vdW-DF-cx gives HgVLu (Fmm2, No. 42) (-1% biaxial strain in the (010) plane) a magnetic moment per atom of 0.00 μB per atom. DFT-PBE gives AlYO<sub>3</sub> (R32, No. 155) a cell volume per atom of 11.6 Å^3/atom. As measured, AlYO3 (P63/mmc) has a volume of 12.34 Å³/atom (diffraction). DFT (LDA) gives ZrCuKS<sub>3</sub> (Cmcm, No. 63) (-1% biaxial strain in the (100) plane) a calculated min. direct gap of 0.570 eV. Experiment gives unstrained ZrCuKS3 (Cmcm) a band gap of 1.4 eV (powder, diffuse reflectance). PET-MAD-S 1.6 (machine-learned potential) predicts that rutile MgF2 (P42/mnm) has a formation energy per atom of -3.86 eV/atom. In the lab, it shows a formation enthalpy of -1124.2 kJ/mol (sellaite, 298.15 K). PW91 predicts that VZrSe<sub>4</sub> (Pc, No. 7) (-0.8% biaxial strain in the (001) plane) has a magnetic moment per atom of 0.18 μB per atom. DFT-r2SCAN predicts that Mn<sub>2</sub>KSe<sub>2</sub>O<sub>10</sub> (C2/m, No. 12) has a maximum local spin moment of 3.630 Bohr magnetons. PET-OMAD-S (machine-learned potential) predicts that a 2D sheet of SnSe has a formation energy per atom of -0.36 eV/atom. DFT-PBE predicts that Sn<sub>2</sub>PbBaO<sub>6</sub> (Pmm2, No. 25) (remark: doubtful) has a harmonic mean of the directional hole effective masses of 1.284 mₑ. GW (G0W0@PBE) gives LiKSe (P4/nmm, No. 129) (+1.6% uniaxial strain along [100]) a calculated E<sub>gap</sub> of 4.22 eV. DFT-r2SCAN predicts that YScTa2O8 (P2) (+1.5% biaxial strain in the (010) plane) has a calculated E<sub>gap</sub> of 4.57 eV. rev-vdW-DF2 predicts that SiC (P-6m2, No. 187) (+3.6% biaxial strain in the (0001) plane) has an a-axis lattice constant of 3.209 angstrom, a unit cell dimension c of 6.580 angstrom, a calculated density of 2.270 g/cm³, a mean nearest-neighbour distance of 1.853 angstrom, a min. C–1NN distance of 1.853 angstrom and a distance from C to its farthest first-shell neighbor of 1.853 angstrom. In experiments on unstrained SiC (6H, P63mc), the density is 3.22 g/cm³ (ceramic, 298 K, hot-pressed SiC-N grade, minor sintering additives, about 0.6 wt% O). DFT-r2SCAN predicts that Na<sub>2</sub>SiO<sub>3</sub> (Cmc2<sub>1</sub>, No. 36) has a cell volume per atom of 12.7 Å^3/atom. Experiment gives it a volume of 12.58 Å³/atom (diffraction). DFT-r2SCAN predicts that fluoroperovskite CaTlF<sub>3</sub> (on the lattice of CsCaF3) has a Hill-averaged Poisson ratio of 0.276, a longitudinal wave velocity of the polycrystalline aggregate of 3.789 km s⁻¹, a transverse acoustic velocity v<sub>T</sub> in polycrystalline form of 2.108 km s⁻¹ and a Θ<sub>D</sub> (elastic) of 264.0 K. DFT-PBE predicts that CdO (F-43m, No. 216) has a cell volume per atom of 17.2 Å^3/atom. When CdO (Fm-3m) is measured, the volume is 12.95 Å³/atom (diffraction). DFT-PBEsol predicts that GaInCu<sub>2</sub>O<sub>4</sub> (P-3m1, No. 164) has a cell volume per atom of 12.2 Å^3/atom. PET-OMat-S+D3(BJ) (machine-learned potential) gives InScN<sub>2</sub> (P3m1, No. 156) (+0.75% biaxial strain in the (0001) plane) a cell volume per atom of 15.0 Å^3/atom. DFT-PBE predicts that AlY<sub>2</sub>LaO<sub>6</sub> (P3m1, No. 156) (remark: doubtful) has a harmonic mean of the directional hole effective masses of 7.912 mₑ. PBE+D3(BJ) gives ReMoS<sub>3</sub>Te (P3m1, No. 156) (-1% biaxial strain in the (0001) plane) a DOS within ~0.2 eV of E<sub>F</sub> of 0.317 states/eV per atom, an E<sub>strained</sub> − E<sub>unstrained</sub> of 2.806 meV/atom and an average in-plane stress (tensile positive) of -2.493 GPa. DFT-PBEsol gives LiHTa<sub>2</sub>O<sub>6</sub> (R3, No. 146) a harmonic mean of the directional hole effective masses of 2.122 mₑ. PBE+D3(BJ) gives Ti<sub>2</sub>SSe<sub>3</sub> (P3m1, No. 156) an a-axis lattice constant of 3.445 angstrom, a unit cell dimension c of 11.59 angstrom, a calculated density of 5.084 g/cm³ and a mean nearest-neighbour distance of 2.496 angstrom. DFT-PBEsol gives rutile SnO<sub>2</sub> (remark: doubtful) an ε(0) of 12.3. Measurements on it find a static permittivity of 14 (cassiterite, natural mineral grains). r2SCANh gives ZrGeO<sub>4</sub> (P2<sub>1</sub>, No. 4) a calculated min. direct gap of 4.833 eV. MACE-MPA-0 (machine-learned potential) predicts that C40 NbSi2 (P6422) (-1.2% biaxial strain in the (0001) plane) has an E<sub>strained</sub> − E<sub>unstrained</sub> of 5.246 meV/atom and an average in-plane stress (tensile positive) of -4.847 GPa. DFT-PBE predicts that karrooite (Ti<sub>2</sub>MgO<sub>5</sub>) (+2% biaxial strain in the (001) plane) has a distance from Mg to its farthest first-shell neighbor of 2.212 angstrom and a relative change in the (001) interplanar spacing of -1.447 %. MACE-MPA-0 (machine-learned potential) gives Al<sub>2</sub>CoNiRu (I4mm, No. 107) a bulk elastic modulus of 164 GPa. DFT-PBE gives AlGaN<sub>2</sub> (P3m1, No. 156) (P3m1 order with 12% unlike pairs) a cell volume per atom of 11.2 Å^3/atom. DFT-PBE predicts that Ti<sub>2</sub>N<sub>2</sub>O (Cmc2<sub>1</sub>, No. 36) has an electron effective mass of 0.96 mₑ. DFT (LDA) gives TaHf5 (P-62m) a DOS within ~0.2 eV of E<sub>F</sub> of 1.218 states/eV per atom. DFT-PBEsol gives WMoSb2 (P-6m2) (+1.6% biaxial strain in the (10-10) plane) a DOS within ~0.2 eV of E<sub>F</sub> of 0.561 states/eV per atom and an average v<sub>F</sub> of 4.779 10⁵ m/s. RPBE gives L12 Zn<sub>3</sub>Mn (Pm-3m, No. 221) (spins alternating (001) planes) a magnetic moment per atom of 0.00 μB per atom. DFT-r2SCAN predicts that PdCoSbAs (Pmm2, No. 25) (-1.2% biaxial strain in the (001) plane) has a cell volume per atom of 16.8 Å^3/atom. GFN1-xTB (tight binding) predicts that GaInN<sub>2</sub> (P3m1, No. 156) (+1.5% biaxial strain in the (10-10) plane) has an E<sub>strained</sub> − E<sub>unstrained</sub> of 3.289 meV/atom and an average in-plane stress (tensile positive) of 2.321 GPa.